Computed values

As measured, unstrained Na (Im-3m) has an electron–phonon coupling constant of 0.16 (empirical, from tunnelling, Tc and specific heat). Within DFT-PBEsol, cubic Na (Im-3m) (-1% biaxial strain in the (110) plane) is found to have an electron-phonon coupling constant λ of 0.178 and an electrons' mean free path at 300 K of 40.14 nm.
Within DFT-PBEsol, CrB-type CaSi (Cmcm) is found to have an electron-phonon coupling constant λ of 0.257 and an electrons' mean free path at 300 K of 8.567 nm.
Within DFT-PBEsol, hexagonal TaN (tantalum nitride) (P-62m) (+3% shear strain between [11-20] and [1-100]) is found to have an electron-phonon coupling constant λ of 0.115 and an electrons' mean free path at 300 K of 32.74 nm.
Within DFT-PBEsol, A15 V3Pt (remark: doubtful) is found to have an electron-phonon coupling constant λ of 1.179 and an electrons' mean free path at 300 K of 0.951 nm.
When Zr (P63/mmc) is measured, the electron–phonon coupling constant is 0.41 (empirical value). Zr (Fm-3m) was studied in DFT (r2SCAN), where its electron-phonon coupling constant λ equals 1.321 and its electrons' mean free path at 300 K equals 1.923 nm.
B2 ZrRu (Pm-3m) (at 4 GPa) was studied in DFT (r2SCAN), where its electron-phonon coupling constant λ equals 0.160 and its electrons' mean free path at 300 K equals 35.55 nm.
tetragonal Ti2CuAg intermetallic (P4/mmm) was studied in DFT-PBEsol (remark: doubtful), where its electron-phonon coupling constant λ equals 0.659.
NbW7 (Im-3m) was studied in DFT-PBEsol (remark: doubtful), where its electron-phonon coupling constant λ equals 0.225.
Within DFT (r2SCAN), MgSc (Pm-3m) (on the lattice of MgLa) (remark: doubtful) is found to have an electron-phonon coupling constant λ of 0.480.
Within DFT (r2SCAN), B2 TiRu (Pm-3m) is found to have an electron-phonon coupling constant λ of 0.130 and an electrons' mean free path at 300 K of 37.03 nm.
Within DFT (r2SCAN), B2 CoAl is found to have an electron-phonon coupling constant λ of 0.056 and an electrons' mean free path at 300 K of 86.03 nm.
Experiment gives unstrained Pt (Fm-3m) an electron–phonon coupling constant of 0.6 (empirical, from tunnelling, Tc and specific heat). fcc Pt (+4.5% uniaxial strain along [110], other dimensions held) was studied in DFT (r2SCAN), where its electron-phonon coupling constant λ equals 0.904 and its electrons' mean free path at 300 K equals 4.061 nm.
Within DFT-PBEsol, beta-LiAl (at 10 GPa) is found to have an electron-phonon coupling constant λ of 0.231 and an electrons' mean free path at 300 K of 15.04 nm.
Within DFT-PBEsol, ZrC (Fm-3m) (on the lattice of TiC) is found to have an electron-phonon coupling constant λ of 0.124 and an electrons' mean free path at 300 K of 54.72 nm.
rock-salt HfN (+1.2% biaxial strain in the (110) plane) was studied in DFT-PBEsol, where its electron-phonon coupling constant λ equals 0.751 and its electrons' mean free path at 300 K equals 5.670 nm.
Within DFT-PBEsol, ZrSi2 (Fddd) (on the lattice of TiSi2) is found to have an electron-phonon coupling constant λ of 0.310 and an electrons' mean free path at 300 K of 14.17 nm.
In experiments on unstrained NbTa (alloy, Im-3m), the electron–phonon coupling constant is 0.78 (by McMillan's formula, from measured Tc and Debye temperature). cubic ordered Nb0.5Ta0.5 (Pm-3m) (on the lattice of NbW) was studied in DFT-PBEsol, where its electron-phonon coupling constant λ equals 1.012 and its electrons' mean free path at 300 K equals 3.770 nm.
Within DFT-PBEsol, tetragonal Pt2Si (platinum silicide) (I4/mmm) (+2.25% uniaxial strain along [100]) is found to have an electron-phonon coupling constant λ of 0.280 and an electrons' mean free path at 300 K of 34.66 nm.
Within DFT-PBEsol, B11 ZrAg (+2.4% uniaxial strain along [110]) is found to have an electron-phonon coupling constant λ of 0.276 and an electrons' mean free path at 300 K of 8.666 nm.
In experiments on Cu (Fm-3m), the electron–phonon coupling constant is 0.13 (tunnelling). Within DFT-PBEsol, cubic Cu (Fm-3m) is found to have an electron-phonon coupling constant λ of 0.118 and an electrons' mean free path at 300 K of 40.32 nm.
Cu3Au-type Ag3Au (on the lattice of Ag3In) was studied in DFT-PBEsol, where its electron-phonon coupling constant λ equals 0.180 and its electrons' mean free path at 300 K equals 32.78 nm.
Within DFT-PBEsol, orthorhombic PtRu3 intermetallic (Pmmm) is found to have an electron-phonon coupling constant λ of 0.573 and an electrons' mean free path at 300 K of 5.005 nm.
Experiment gives unstrained Ir (Fm-3m) an electron–phonon coupling constant of 0.34 (by McMillan's formula, inverted McMillan formula from Tc and the Debye temperature). Within DFT-PBEsol, fcc Ir (+6.75% shear strain between [001] and [110]) is found to have an electron-phonon coupling constant λ of 0.469 and an electrons' mean free path at 300 K of 7.751 nm.
Within DFT-PBEsol, B2 ScAg (Pm-3m) is found to have an electron-phonon coupling constant λ of 0.385 and an electrons' mean free path at 300 K of 4.933 nm.
Experimentally, Ag (Fm-3m) at ambient pressure has an electron–phonon coupling constant of 0.1 (empirical, from tunnelling, Tc and specific heat). Within DFT (r2SCAN), Ag (Fm-3m) (at 20 GPa) is found to have an electron-phonon coupling constant λ of 0.092 and an electrons' mean free path at 300 K of 73.64 nm.
Within DFT (r2SCAN), cubic AuIn2 intermetallic (Fm-3m) is found to have an electron-phonon coupling constant λ of 0.407 and an electrons' mean free path at 300 K of 15.21 nm.
In experiments on LaIn3 (Pm-3m), the electron–phonon coupling constant is 0.44 (by McMillan's formula, from Tc and heat capacity). cubic LaIn3 intermetallic (Pm-3m) was studied in DFT-PBEsol, where its electron-phonon coupling constant λ equals 0.475 and its electrons' mean free path at 300 K equals 8.358 nm.
B2 MgAu was studied in DFT-PBEsol, where its electron-phonon coupling constant λ equals 0.371 and its electrons' mean free path at 300 K equals 16.44 nm.
Within DFT (r2SCAN), fluorite-type NbH2 (Fm-3m) is found to have an electron-phonon coupling constant λ of 0.454 and an electrons' mean free path at 300 K of 6.635 nm.
In experiments on Mo (Im-3m), the electron–phonon coupling constant is 0.41 (by McMillan's formula, inverted McMillan formula from Tc and the Debye temperature). Within DFT (r2SCAN), Mo (Im-3m) is found to have an electron-phonon coupling constant λ of 0.419 and an electrons' mean free path at 300 K of 13.29 nm.
Experimentally, Li (phase not stated) has an electron–phonon coupling constant of 0.4 (recommended thermodynamic lambda). bcc Li was studied in DFT (r2SCAN), where its electron-phonon coupling constant λ equals 0.432 and its electrons' mean free path at 300 K equals 12.91 nm.
Within DFT (r2SCAN), fcc VH2 is found to have an electron-phonon coupling constant λ of 0.354 and an electrons' mean free path at 300 K of 5.066 nm.